{"compound": "AlPO4", "space_group": "Cmcm", "method": "SCAN", "calculated lowest direct bandgap [eV]": 6.213}
{"compound": "NaIn4I5", "space_group": "R-3m, rhombohedral", "system": "(0001) biaxial strain, ε = +3.6%", "method": "PBE0", "calculated lowest direct bandgap [eV]": 2.767}
{"compound": "normal spinel magnesium aluminium oxide", "system": "-0.75% uniaxial strain parallel to [111]", "method": "DSH", "calculated lowest direct bandgap [eV]": 9.043, "median of the optical transition energies [eV]": 16.91}
{"compound": "KLiCd3O4", "space_group": "Cm", "method": "HSE06", "calculated lowest direct bandgap [eV]": 2.046}
{"compound": "K4In4As3P", "space_group": "P1, triclinic", "method": "HSE06", "calculated lowest direct bandgap [eV]": 1.182, "harmonic mean of the directional hole effective masses [m_0]": 0.731}
{"compound": "Cs2AuBi", "space_group": "Cmcm, orthorhombic", "system": "(100) biaxial strain, ε = +3%", "method": "M11", "calculated lowest direct bandgap [eV]": 4.850}
{"compound": "K2NiF4-type Ca2SiO4", "space_group": "I4/mmm", "system": "at 16 GPa", "method": "HSE06", "calculated lowest direct bandgap [eV]": 7.000, "harmonic mean of the directional hole effective masses [m_0]": 0.996}
{"compound": "Zn3STe2", "space_group": "P3m1, trigonal", "method": "HSE06", "calculated lowest direct bandgap [eV]": 1.218, "harmonic mean of the directional hole effective masses [m_0]": 0.324}
{"compound": "C22H10Cl4N2", "space_group": "P-1", "method": "BEEF-vdW", "calculated lowest direct bandgap [eV]": 1.268}
{"compound": "copper(I) dicyanamide", "space_group": "Cmcm, orthorhombic", "system": "+2% uniaxial strain parallel to [001]", "method": "HSE06+D3", "calculated lowest direct bandgap [eV]": 4.021}
{"compound": "ZrMnIrGe", "space_group": "F-43m, cubic", "method": "HISS", "calculated lowest direct bandgap [eV]": 2.196, "harmonic mean of the directional hole effective masses [m_0]": 0.275, "G_VRH [GPa]": 118.4, "Hill Young's modulus E_H [GPa]": 301.3, "C11 [GPa]": 363.1, "C12 [GPa]": 149.1}
{"compound": "C10H4F2O2Se", "space_group": "Pnma, orthorhombic", "method": "r2SCAN+rVV10", "calculated lowest direct bandgap [eV]": 3.604}
{"compound": "tin monocarbide", "space_group": "R3m, rhombohedral", "method": "HSE06", "calculated lowest direct bandgap [eV]": 1.643}
{"compound": "Hf2NbVO8F2", "space_group": "Cm, monoclinic", "system": "at 4 GPa", "method": "r2SCANh", "calculated lowest direct bandgap [eV]": 4.393}
{"compound": "C24H16S2", "space_group": "P21/c, monoclinic", "method": "SCC-DFTB+LJ (tight binding)", "calculated lowest direct bandgap [eV]": 2.084}
{"compound": "BeCAs2", "space_group": "I-42d, tetragonal", "method": "HSE06", "calculated lowest direct bandgap [eV]": 0.193}
{"compound": "copper aluminium ditelluride", "space_group": "I-42d, tetragonal", "system": "(001) biaxial strain, ε = -1.5%", "expt.": "unstrained CuAlTe2 (chalcopyrite, I-42d): band gap = 2.06 eV (300 K)", "method": "B3LYP", "calculated lowest direct bandgap [eV]": 2.589}
{"compound": "Na2ZnSiSe4", "space_group": "I-4", "system": "at 4 GPa", "method": "TASK", "calculated lowest direct bandgap [eV]": 4.345}
{"compound": "PbCdSeTe", "space_group": "P-4m2, tetragonal", "system": "keeping the HgCdSeTe lattice", "method": "M06-SX", "calculated lowest direct bandgap [eV]": 0.826}
{"compound": "CuPt-ordered Ga2PAs", "system": "at 2 GPa", "expt.": "GaP0.5As0.5 (alloy, F-43m): smallest direct gap = 2.04 eV (polycrystal, 1e+17 carriers per cm³, 300 K, electroreflectance)", "method": "GW (G0W0 from PBE)", "calculated lowest direct bandgap [eV]": 1.948}
{"compound": "SnC2O4", "space_group": "C2/c", "method": "RS-DDH", "calculated lowest direct bandgap [eV]": 4.671}
{"compound": "NaScS2", "space_group": "R-3m, rhombohedral", "system": "+3% [11-20] uniaxial strain, lateral dimensions fixed", "method": "GGA-PBEsol", "calculated lowest direct bandgap [eV]": 2.258}
{"compound": "Hf3Pt2S7Se3", "space_group": "P3m1, trigonal", "method": "r2SCAN+rVV10", "calculated lowest direct bandgap [eV]": 1.115}
{"compound": "Ga4AlPN6", "space_group": "R3, rhombohedral", "system": "keeping the Ga4AlBN6 lattice", "method": "DD-RSH-CAM", "calculated lowest direct bandgap [eV]": 2.774}
{"compound": "K2LiAgPbO4", "space_group": "Cm", "method": "r²SCAN", "calculated lowest direct bandgap [eV]": 0.602}
{"compound": "Ca2AlBiO6", "space_group": "I4/m, tetragonal", "method": "GGA-PBEsol", "calculated lowest direct bandgap [eV]": 1.431}
{"compound": "BaSr3O8", "space_group": "Pmm2, orthorhombic", "system": "+2.25% shear, axes [001] and [100]", "method": "GW (G0W0 from PBEsol)", "calculated lowest direct bandgap [eV]": 5.276, "median of the optical transition energies [eV]": 12.25}
{"compound": "chalcopyrite zinc tin diarsenide", "system": "(001) biaxial strain, ε = -1.5%", "expt.": "unstrained ZnSnAs2 (chalcopyrite, I-42d): band gap = 0.73 eV (300 K)", "method": "HSEsol", "calculated lowest direct bandgap [eV]": 0.610}
{"compound": "NaKMg2BiSb", "space_group": "Aem2, orthorhombic", "method": "evGW0@PBEsol", "calculated lowest direct bandgap [eV]": 0.940}
{"compound": "C26H10F2N4S2", "space_group": "P-1", "system": "at 1 GPa", "method": "HSE06+D3", "calculated lowest direct bandgap [eV]": 0.968}
{"compound": "RbCuGe2", "space_group": "P42/mmc", "method": "GGA-PBEsol", "remark": "doubtful: two programs disagree under PBEsol", "calculated lowest direct bandgap [eV]": 0.205}
{"compound": "wurtzite CdS", "space_group": "P63mc", "system": "started as wurtzite", "expt.": "band gap = 2.42 eV", "method": "r2SCAN0", "calculated lowest direct bandgap [eV]": 3.202}